crystal & symmetry & theory & remark & result & experiment \\
\hline
LiYAlSi$_2$ & Imm2 & PET-OMat-S (machine-learned potential) & - & arithmetic mean of the Voigt and Reuss shear moduli 29.93 GPa; Hill Young's modulus E$_H$ 77.98 GPa & - \\
WVO$_4$ & Cmmm & PET-OMat-S (machine-learned potential) & doubtful: it relaxed to a cell whose proportions differ from the given one's by over 8% & arithmetic mean of the Voigt and Reuss shear moduli 81.55 GPa; Hill Young's modulus E$_H$ 216.7 GPa & - \\
ordered Sb$_2$Se$_{0.75}$S$_{2.25}$ & Pm & SevenNet-0+D3(BJ) (machine-learned potential) & - & arithmetic mean of the Voigt and Reuss shear moduli 13.22 GPa; Hill Young's modulus E$_H$ 34.61 GPa; highest Γ-point phonon frequency of the simulation cell 279.8 cm⁻¹; mixing energy relative to Sb$_2$Se$_3$ and Sb$_2$S$_3$ in the Pnma structure 1.820 meV atom⁻¹; Poisson's ratio (Hill) 0.309 & - \\
RuIrCo$_3$ & I4mm & MACE-MPA-0 (machine-learned potential) & - & arithmetic mean of the Voigt and Reuss shear moduli 125.6 GPa; Hill Young's modulus E$_H$ 321.2 GPa; elastic constant C$_{11}$ 447.5 GPa; elastic constant C$_{12}$ 91.23 GPa; elastic constant C$_{13}$ 197.3 GPa; elastic constant C$_{33}$ 310.6 GPa & - \\
ordered InP$_{0.6}$As$_{0.4}$ & R3m & PET-OMat-S (machine-learned potential) & - & arithmetic mean of the Voigt and Reuss shear moduli 29.02 GPa; Hill Young's modulus E$_H$ 73.67 GPa; elastic constant C$_{11}$ 97.89 GPa; elastic constant C$_{12}$ 33.88 GPa; elastic constant C$_{13}$ 27.58 GPa; elastic constant C$_{33}$ 105.3 GPa & - \\
BaSrZrTiO6 & Pmmm & rigid-ion Morse (force field) & - & arithmetic mean of the Voigt and Reuss shear moduli 95.28 GPa; Hill Young's modulus E$_H$ 241.3 GPa; highest Γ-point phonon frequency of the simulation cell 900.8 cm⁻¹; Poisson's ratio (Hill) 0.266; longitudinal wave speed c$_L$ in a polycrystal 7.268 km/s; transverse elastic wave velocity in the polycrystal 4.102 km/s & - \\
Cd6Zn4S6TeSe3 & P1 & Stillinger-Weber (force field) & - & arithmetic mean of the Voigt and Reuss shear moduli 34.47 GPa; Hill Young's modulus E$_H$ 88.36 GPa; highest Γ-point phonon frequency of the simulation cell 438.6 cm⁻¹; mixing energy relative to Cd$_3$Zn$_2$S$_3$Se$_2$ and Cd$_3$Zn$_2$S$_3$Te$_2$ in the Cm structure -1.849 meV atom⁻¹; Poisson's ratio (Hill) 0.282; longitudinal wave speed c$_L$ in a polycrystal 4.723 km/s & - \\
CoCu & P6$_3$/mmc & SevenNet-0 (machine-learned potential) & - & arithmetic mean of the Voigt and Reuss shear moduli 50.58 GPa; Hill Young's modulus E$_H$ 136.3 GPa; elastic constant C$_{11}$ 235.1 GPa; elastic constant C$_{12}$ 135.3 GPa; elastic constant C$_{13}$ 90.10 GPa; elastic constant C$_{33}$ 241.5 GPa & - \\
Sn2Si2Ge3C & Cm & PET-MAD-S 1.6 (machine-learned potential) & - & arithmetic mean of the Voigt and Reuss shear moduli 38.20 GPa; Hill Young's modulus E$_H$ 97.54 GPa; highest Γ-point phonon frequency of the simulation cell 545.2 cm⁻¹ & - \\
scheelite-type BaWO4 & I41/a & DFT-PBEsol & - & arithmetic mean of the Voigt and Reuss shear moduli 25.36 GPa; Hill Young's modulus E$_H$ 67.07 GPa; elastic constant C$_{11}$ 98.09 GPa; elastic constant C$_{12}$ 58.35 GPa; elastic constant C$_{13}$ 43.93 GPa; elastic constant C$_{33}$ 83.37 GPa & - \\
InGa4As5 & R3m & PET-OMat-S (machine-learned potential) & - & arithmetic mean of the Voigt and Reuss shear moduli 33.30 GPa; Hill Young's modulus E$_H$ 83.34 GPa; elastic constant C$_{11}$ 104.5 GPa; elastic constant C$_{12}$ 33.15 GPa; elastic constant C$_{13}$ 27.76 GPa; elastic constant C$_{33}$ 116.4 GPa & - \\
Ta$_2$C & P$\bar{3}$1m & PET-MAD-S 1.6 (machine-learned potential) & - & arithmetic mean of the Voigt and Reuss shear moduli 139.1 GPa; Hill Young's modulus E$_H$ 354.5 GPa; elastic constant C$_{11}$ 422.6 GPa; elastic constant C$_{12}$ 176.9 GPa; elastic constant C$_{13}$ 183.0 GPa; elastic constant C$_{33}$ 428.4 GPa & - \\
PtAu2Cu9 & P-3m1 & PET-MAD-S 1.6 (machine-learned potential) & - & arithmetic mean of the Voigt and Reuss shear moduli 59.38 GPa; Hill Young's modulus E$_H$ 155.7 GPa; elastic constant C$_{11}$ 231.6 GPa; elastic constant C$_{12}$ 98.04 GPa; elastic constant C$_{13}$ 83.20 GPa; elastic constant C$_{33}$ 246.4 GPa & - \\
ordered Al$_{0.5}$In$_{0.5}$As$_{0.25}$Sb$_{0.75}$ & Amm2 & DFT-PBEsol & doubtful & arithmetic mean of the Voigt and Reuss shear moduli 22.26 GPa; Hill Young's modulus E$_H$ 58.26 GPa; Poisson's ratio (Hill) 0.308; empirically estimated Vickers hardness 3.362 GPa; longitudinal wave speed c$_L$ in a polycrystal 4.012 km/s; transverse elastic wave velocity in the polycrystal 2.111 km/s & - \\
ordered Cs$_{0.5}$K$_{0.5}$CdCl$_3$ & Fm$\bar{3}$m & MACE-MPA-0 (machine-learned potential) & - & arithmetic mean of the Voigt and Reuss shear moduli 11.75 GPa; Hill Young's modulus E$_H$ 30.66 GPa; highest Γ-point phonon frequency of the simulation cell 269.5 cm⁻¹; Poisson's ratio (Hill) 0.305; longitudinal wave speed c$_L$ in a polycrystal 3.517 km/s; transverse elastic wave velocity in the polycrystal 1.863 km/s & - \\
CdYO$_2$Br & P2$_1$/m & MACE-MPA-0 (machine-learned potential) & - & arithmetic mean of the Voigt and Reuss shear moduli 16.14 GPa; Hill Young's modulus E$_H$ 43.25 GPa; highest Γ-point phonon frequency of the simulation cell 525.5 cm⁻¹; Poisson's ratio (Hill) 0.340; longitudinal wave speed c$_L$ in a polycrystal 3.733 km/s; transverse elastic wave velocity in the polycrystal 1.840 km/s & - \\
ordered LiTa$_{0.5}$Nb$_{0.5}$O$_3$ & R3 & MACE-MPA-0 (machine-learned potential) & - & arithmetic mean of the Voigt and Reuss shear moduli 33.79 GPa; Hill Young's modulus E$_H$ 88.40 GPa; mixing energy relative to LiNbO$_3$ and LiTaO$_3$ in the R$\bar{3}$ structure -1.487 meV atom⁻¹ & - \\
rock-salt PbSe & - & MACE-MPA-0 (machine-learned potential) & - & arithmetic mean of the Voigt and Reuss shear moduli 22.02 GPa; Hill Young's modulus E$_H$ 56.55 GPa; elastic constant C$_{11}$ 97.29 GPa; elastic constant C$_{12}$ 16.83 GPa; elastic constant C$_{44}$ 14.36 GPa; Poisson's ratio (Hill) 0.284 & shear modulus = 25.9 GPa (clausthalite), Young's modulus = 64.3 GPa (polycrystal, PECS sintered, resonant ultrasound spectroscopy), C11 = 124 GPa (300 K), C12 = 19.3 GPa (300 K), C44 = 15.53 GPa (cubic, single crystal, 298 K), Poisson's ratio = 0.28 \\
Ta2MoCo9 & R3m & SevenNet-l3i5 (machine-learned potential) & - & arithmetic mean of the Voigt and Reuss shear moduli 67.74 GPa; Hill Young's modulus E$_H$ 185.8 GPa; elastic constant C$_{11}$ 345.1 GPa; elastic constant C$_{12}$ 215.3 GPa; elastic constant C$_{13}$ 172.1 GPa; elastic constant C$_{33}$ 361.6 GPa & - \\
In2GaAlAs3P & Pmm2 & PET-OMat-S (machine-learned potential) & - & arithmetic mean of the Voigt and Reuss shear moduli 32.00 GPa; Hill Young's modulus E$_H$ 80.98 GPa; mixing energy relative to In$_2$GaAlAs$_4$ and In$_2$GaAlP$_4$ in the Pmm2 structure 9.300 meV atom⁻¹; Poisson's ratio (Hill) 0.265; empirically estimated Vickers hardness 4.832 GPa; longitudinal wave speed c$_L$ in a polycrystal 4.618 km/s & - \\
TaNb$_2$P$_3$ & Fdd2 & DFT-PBE & - & arithmetic mean of the Voigt and Reuss shear moduli 114.8 GPa; Hill Young's modulus E$_H$ 287.7 GPa; Poisson's ratio (Hill) 0.253 & - \\
NaH & Fm-3m & PET-OMAD-S (machine-learned potential) & - & arithmetic mean of the Voigt and Reuss shear moduli 18.23 GPa; Hill Young's modulus E$_H$ 42.99 GPa; elastic constant C$_{11}$ 45.46 GPa; elastic constant C$_{12}$ 10.75 GPa; elastic constant C$_{44}$ 18.84 GPa; Poisson's ratio (Hill) 0.179 & - \\
Cu$_5$Al & C2/m & EAM (force field) & - & arithmetic mean of the Voigt and Reuss shear moduli 52.10 GPa; Hill Young's modulus E$_H$ 139.5 GPa & - \\
Nb$_3$W$_3$C$_5$ & Cm & PET-OMAD-S (machine-learned potential) & - & arithmetic mean of the Voigt and Reuss shear moduli 158.6 GPa; Hill Young's modulus E$_H$ 404.6 GPa; Poisson's ratio (Hill) 0.276 & - \\